{"formula": "cubic TiCu₅", "sg": "F-43m, #216", "case": "+1% axial strain in the [110] direction", "xc": "r2SCAN+D3(BJ)", "calculated band gap [eV]": 0.00}
{"formula": "hexagonal ordered Si₀.₅Ge₀.₅", "sg": "P-6m2, #187", "case": "biaxially strained by +1.5% in the (10-10) plane", "xc": "GW (G0W0 from r2SCAN)", "calculated band gap [eV]": 0.85, "expt.": "Si0.5Ge0.5 (alloy, amorphous): optical gap 1.45 eV (film, hydrogenated a-Si,Ge:H, about 50 at.% Ge, glow discharge, Tauc plot)"}
{"formula": "monoclinic Rb₃NbCO₈", "sg": "Cm, #8", "xc": "HSE06", "calculated band gap [eV]": 5.57}
{"formula": "TiMoIrO9", "sg": "P4mm", "xc": "HSE06", "remark": "doubtful: the cell isn't fully relaxed", "calculated band gap [eV]": 0.00}
{"formula": "triclinic PdS₆Br₂", "sg": "P-1, #2", "case": "-1% axial strain in the [001] direction", "xc": "HSE06", "calculated band gap [eV]": 1.96}
{"formula": "trigonal MgCd₅O₆", "sg": "P31m, #157", "xc": "HSE06", "calculated band gap [eV]": 1.58}
{"formula": "Sr3GeH2", "sg": "Cmcm", "xc": "ωB97X", "calculated band gap [eV]": 4.41}
{"formula": "monoclinic BiSbSe₃", "sg": "P2₁/m, #11", "xc": "HSE12s", "calculated band gap [eV]": 0.88}
{"formula": "triclinic MgCdCoAs₂O₈", "sg": "P1, #1", "case": "biaxially strained by +1.6% in the (001) plane", "xc": "PBEsol+DMFT", "calculated band gap [eV]": 3.06}
{"formula": "monoclinic Mg₂Cd₄Se₄TeS", "sg": "Cm, #8", "case": "in the unit cell of Mg₂Zn₄Se₄TeS", "xc": "M06-SX", "remark": "doubtful: a control may not isolate what it is meant to, or may not be quite as described", "calculated band gap [eV]": 2.25}
{"formula": "Ga2O3", "sg": "Pnma", "case": "+2.25% uniaxial strain along [100], other dimensions held", "xc": "HSE06+D3(BJ)", "calculated band gap [eV]": 3.24, "expt.": "unstrained Ga2O3 (C2/m): band gap 4.9 eV (direct)"}
{"formula": "Nb3SnTe6", "sg": "P6322", "xc": "r2SCAN", "calculated band gap [eV]": 0.00}
{"formula": "trigonal SrZn₂Sb₂", "sg": "P-3m1, #164", "case": "-1.2% axial strain in the [1-100] direction", "xc": "r2SCAN", "remark": "doubtful: the gap is so narrow that the bands may be crossed or inverted", "calculated band gap [eV]": 0.06, "expt.": "unstrained SrZn2Sb2 (P-3m1): band gap 0.27 eV (polycrystal, thermal gap from the Seebeck maximum)"}
{"formula": "C2H4N4", "sg": "P21/c", "case": "at 0.5 GPa", "xc": "HSEsol", "calculated band gap [eV]": 6.12}
{"formula": "monoclinic Sc₆InGaAl₄N₁₂", "sg": "Cm, #8", "xc": "GW (G0W0 from r2SCAN)", "calculated band gap [eV]": 3.48}
{"formula": "trigonal Mg₂Al₂S₂Se₃", "sg": "P-3m1, #164", "xc": "r2SCAN", "calculated band gap [eV]": 2.06}
{"formula": "CdMg3O4", "sg": "R-3m", "xc": "HSE06", "calculated band gap [eV]": 3.88}
{"formula": "orthorhombic FePt₂Ni", "sg": "Pmmm, #47", "xc": "PBEsol+SOC", "calculated band gap [eV]": 0.00}
{"formula": "orthorhombic Rb₂MgIBr₃", "sg": "Immm, #71", "xc": "HSE06", "calculated band gap [eV]": 4.38}
{"formula": "CuAgSb2O4", "sg": "P1", "xc": "r2SCAN", "calculated band gap [eV]": 1.54}
{"formula": "orthorhombic CI₂Se₄", "sg": "Pna2₁, #33", "case": "pressure: 4 GPa", "xc": "rVV10", "calculated band gap [eV]": 0.87}
{"formula": "Ba8Cd3Cu3Zn2", "sg": "P1", "xc": "r2SCAN+D3(BJ)-ATM", "calculated band gap [eV]": 0.00}
{"formula": "tetragonal CaAgTeF", "sg": "P4/nmm, #129", "case": "uniaxial ε_[001] = +1%, ε_⊥ = 0", "xc": "r2SCAN", "calculated band gap [eV]": 1.78}
{"formula": "monoclinic Pt₂AgS₄", "sg": "P2/m, #10", "xc": "r2SCANh", "calculated band gap [eV]": 0.99}